Formula, Space group, Case, experiment, Theory, Calculated E_g [eV]
rock-salt ZnO, "Fm3̄m, No. 225", -, ZnO (P63mc): band gap = 3.4 eV, vdW-DF-cx, 1.0
(112̄0)-oriented ordered Ta₀.₅Nb₀.₅N surface, "P6̄m2, No. 187", slab thickness = 7.3 Å, -, vdW-DF-cx, 0.0